First-principles data

Au2Cu3InSn6 (space group P-3m1); HSE06 hybrid DFT; calculated energy band gap: 0.00 eV
TiMnRh2 (space group P4/mmm), (110) surface, 4.3 Å film; HSE06 hybrid DFT; calculated energy band gap: 0.00 eV
Ge2BiSbSe5 (space group Cm); GW (G0W0 from HSE06); calculated energy band gap: 0.53 eV
CoVO4(001) (space group C2/m), 5.9 Å film; HISS; calculated energy band gap: 2.44 eV
AgAuAl2O4(11-20) (space group P-6m2), 4.3 Å film; r2SCAN meta-GGA; calculated energy band gap: 1.00 eV
Ti5In4Ga(110) (space group P4/mmm), 8.3 Å film; HSE06 hybrid DFT; calculated energy band gap: 0.00 eV
Hg3ZnTe4 (space group Pc); DFT (PBEsol); calculated energy band gap: 0.00 eV
BaPdZn2(11-20) (space group R3m), 6.6 Å film; DFT (PBEsol); calculated energy band gap: 0.00 eV
Mn2Fe4CoNi4Pd (space group Pmm2); HSE06 hybrid DFT; calculated energy band gap: 0.00 eV
TaNb2W2Mo, slab cut parallel to the (100) plane, about 10 Å thick (on the ordered crystal's own axes), with Co for the outermost Mo; BLYP; calculated energy band gap: 0.00 eV
Ti3Ni2Si4(001) (space group C2/m), 20.4 Å film; r²SCAN+rVV10; calculated energy band gap: 0.00 eV
full-Heusler MnCo2Al(110), 4.0 Å film; HSE06 hybrid DFT; calculated energy band gap: 0.00 eV
LaAsP(010) (space group P2_1/c), 13.4 Å film; HSEsol+SOC; calculated energy band gap: 0.00 eV
Nb4W3Mo4 (space group C2/m); r²SCAN+SOC; calculated energy band gap: 0.00 eV
chalcopyrite CdSiSb2; HSE06 hybrid DFT; calculated energy band gap: 0.88 eV
IrNi3(110) (space group P4/mmm), 5.5 Å film; HISS; calculated energy band gap: 0.00 eV
YbTl3, slab cut parallel to the (111) plane, about 8 Å thick, with In for the outermost Tl; HSE06 hybrid DFT (remark: 4f levels left out); calculated energy band gap: 0.00 eV
MgMnAu2 (space group P4/mmm), (110) surface, 9.1 Å film; HSE06 hybrid DFT; calculated energy band gap: 0.00 eV
Fe3Pt2Pd (space group P4/mmm); HISS; calculated energy band gap: 0.00 eV
ZrTa8Nb2, (001) film, about 7 Å thick (on the ordered crystal's own axes), with W for the outermost Ta; DFT (PBEsol); calculated energy band gap: 0.00 eV
Na2Li2ZrO4 (space group C2/m); HSE06 hybrid DFT; calculated energy band gap: 5.04 eV
Si2Se (space group P2_1/m); HSE06 hybrid DFT; calculated energy band gap: 0.54 eV
Cs2NiPdC4N4Br2 (space group I4/mmm); r2SCAN meta-GGA; calculated energy band gap: 1.72 eV
Sr2GeO4 (space group Fddd); r²SCAN+D3(BJ)-ATM; calculated energy band gap: 4.21 eV
ScRu2Ga2(100) (space group P4/mbm), 3.5 Å film; HSE06 hybrid DFT; calculated energy band gap: 0.00 eV
Sc6Te3SeS2 (space group C2/m), (010) surface, 5.8 Å film; HSE06 hybrid DFT; calculated energy band gap: 0.00 eV
Ga2BAs2Sb (space group Imm2); r²SCAN+D3(BJ)+SOC; calculated energy band gap: 0.82 eV
Ag4Hg2SiGeS6Te2 (space group Pm); HSE06 hybrid DFT; calculated energy band gap: 0.99 eV
TaNiGa, slab cut parallel to the (110) plane, about 12 Å thick, with Al for the outermost Ga; HSE06 hybrid DFT; calculated energy band gap: 0.00 eV
SmCuSi(11-20) (space group P6_3/mmc), 4.1 Å film; DFT (PBEsol); calculated energy band gap: 0.00 eV
Sr2AlGeAs (space group P2_1/m); WC (remark: doubtful: the gap is so narrow that the bands may be crossed or inverted); calculated energy band gap: 0.10 eV
KBiS2 (space group P-3m1), (11-20) surface, 8.1 Å film; DFT (PBEsol); calculated energy band gap: 1.85 eV [lab value: bulk KBiS2 (R-3m): band gap 1.55 eV (powder, diffuse reflectance)]